Computed values

When alpha-molybdic oxide is calculated with r2SCAN+D4, the volume is 12.6 Å3/atom. Experiment gives it a volume of 12.69 Å³/atom (diffraction).